{"formula": "Mg5CrAs4", "sg": "P3m1, no. 156", "xc": "r²SCAN+rVV10", "volume [Å³/atom]": 20.2}
{"formula": "CaC2", "sg": "P-1", "case": "(1-11) surface", "xc": "r²SCAN", "specific surface energy [J/m²]": 0.63}
{"formula": "TiO(OH)", "sg": "Pnma, no. 62", "xc": "r²SCAN+U", "formation enthalpy [eV per atom]": -2.41}
{"formula": "Fe2AlB2", "sg": "P4/mbm, no. 127", "lab value": "Fe2AlB2 (Cmmm): volume 9.28 Å³/atom (diffraction)", "xc": "r²SCAN", "volume [Å³/atom]": 8.8}